AlGa5InSb7 (R3m, rhombohedral) was studied in DFT-r2SCAN (remark: without LO-TO splitting), where its highest zone-center phonon equals 325 cm-1.
VYOSe2 (C2/m, monoclinic) (at p = 5 GPa) was studied in DFT-PBEsol (remark: without LO-TO splitting), where its highest zone-center phonon equals 493 cm-1.
Within DFT-r2SCAN, NiCo2Si3P6 (C2, monoclinic) ((010) in-plane biaxial strain of +2.4%, no out-of-plane cell relaxation) (remark: without LO-TO splitting) is found to have a highest zone-center phonon of 495 cm-1.
Sn3Ni2Cu4Sb3 (R32, rhombohedral) was studied in PET-OMat-S (machine-learned potential) (remark: without LO-TO splitting), where its highest zone-center phonon equals 234 cm-1.
AgV3 (Cmmm, orthorhombic) was studied in PET-OMAD-S (machine-learned potential) (remark: without LO-TO splitting), where its highest zone-center phonon equals 249 cm-1.
Within DFT-r2SCAN, CdCN2 (I-42d, tetragonal) (-1.5% biaxial strain parallel to (100)) (remark: without LO-TO splitting) is found to have a highest zone-center phonon of 2080 cm-1.
Within DFT-PBEsol, SnAgY2 (Amm2, orthorhombic) (remark: without LO-TO splitting) is found to have a highest zone-center phonon of 182 cm-1.
Within vdW-DF3-opt2, AuNaLi2O (P4/mmm, tetragonal) (remark: doubtful; without LO-TO splitting) is found to have a highest zone-center phonon of 449 cm-1.
AlGaP2 (P-4m2, tetragonal) was studied in DFT-r2SCAN (remark: without LO-TO splitting), where its highest zone-center phonon equals 461 cm-1.
Cs2SeF2Cl4 (I4/mmm, tetragonal) (+1.5% [110] uniaxial strain) was studied in PET-MAD-S 1.6 (machine-learned potential) (remark: without LO-TO splitting), where its highest zone-center phonon equals 434 cm-1.
Within PET-OMAD-S (machine-learned potential), AlInBSb3 (Cm, monoclinic) (remark: without LO-TO splitting) is found to have a highest zone-center phonon of 527 cm-1.
BiNaS2 (R-3m, rhombohedral) was studied in r²SCAN+D4 (remark: without LO-TO splitting), where its highest zone-center phonon equals 342 cm-1.
Sr2CuZn (R3m) (+3.6% uniaxial strain along [11-20], other dimensions held) was studied in PET-MAD-S 1.6 (machine-learned potential) (remark: without LO-TO splitting), where its highest zone-center phonon equals 155 cm-1.
Ti2Pt2Ni2InAl (P-4m2) (at 9 GPa) was studied in DFT-HSE06 (remark: without LO-TO splitting), where its highest zone-center phonon equals 348 cm-1.
Within DFT-r2SCAN, RbCsGeCl4 (I4mm, tetragonal) (remark: without LO-TO splitting) is found to have a highest zone-center phonon of 209 cm-1.
HgMnS2 (P3m1, trigonal) was studied in SevenNet-0 (machine-learned potential) (remark: without LO-TO splitting), where its highest zone-center phonon equals 275 cm-1.
LiRuCl6 (R-3) was studied in DFT-r2SCAN (remark: not the ground state; without LO-TO splitting), where its highest zone-center phonon equals 349 cm-1.
Within HISS, AlAuRh2 (P4/mmm, tetragonal) (remark: without LO-TO splitting) is found to have a highest zone-center phonon of 256 cm-1.
anti-NiAs-type NbN (-0.5% biaxial strain parallel to (11-20)) was studied in DFT-r2SCAN (remark: without LO-TO splitting), where its highest zone-center phonon equals 673 cm-1.
Within DFT-PBEsol, InRh4HfMg2 (P4/mmm, tetragonal) (remark: without LO-TO splitting) is found to have a highest zone-center phonon of 313 cm-1.
Within PET-MAD-S 1.6 (machine-learned potential), CuPtScMg (F-43m, cubic) (remark: without LO-TO splitting) is found to have a highest zone-center phonon of 281 cm-1.
NbO (Pm-3m, cubic) (+0.5% [111] uniaxial strain) was studied in DFT-HSE06 (remark: without LO-TO splitting), where its highest zone-center phonon equals 509 cm-1.
Zn5MgSe6 (P3m1, trigonal) was studied in DFT-PBEsol (remark: without LO-TO splitting), where its highest zone-center phonon equals 324 cm-1.
Within MACE-MPA-0 (machine-learned potential), ZnCdBe2Se4 (P3m1, trigonal) (remark: without LO-TO splitting) is found to have a highest zone-center phonon of 539 cm-1.
Within DFT-PBEsol, In3AlAs2P2 (P3m1) (remark: without LO-TO splitting) is found to have a highest zone-center phonon of 356 cm-1.
Within DFT-PBEsol, CoTi2 (I4/mcm, tetragonal) (in the unit cell of Zr2Co) (remark: without LO-TO splitting) is found to have a highest zone-center phonon of 216 cm-1.
Hg3Cd3S4Se2 (P3m1, trigonal) was studied in MACE-MPA-0 (machine-learned potential) (remark: without LO-TO splitting), where its highest zone-center phonon equals 262 cm-1.
Within DFT-HSE06, AgAl2Sc3Se8 (R3m, rhombohedral) (remark: without LO-TO splitting) is found to have a highest zone-center phonon of 339 cm-1.
BiSI (C2/m, monoclinic) was studied in r²SCAN+D3(BJ) (remark: without LO-TO splitting), where its highest zone-center phonon equals 286 cm-1. When BiSI (orthorhombic paraelectric, Pnma) is measured, the highest zone-centre phonon is 285 cm⁻¹ (film, Raman).
Within HSEsol, W3N (P6_322, hexagonal) (remark: without LO-TO splitting) is found to have a highest zone-center phonon of 666 cm-1.
HRhTe2 (Pmn2_1, orthorhombic) was studied in r²SCAN+D3(BJ) (remark: without LO-TO splitting), where its highest zone-center phonon equals 2004 cm-1.
Within PET-OMat-S (machine-learned potential), PbRuTaLi (F-43m, cubic) (remark: without LO-TO splitting) is found to have a highest zone-center phonon of 379 cm-1.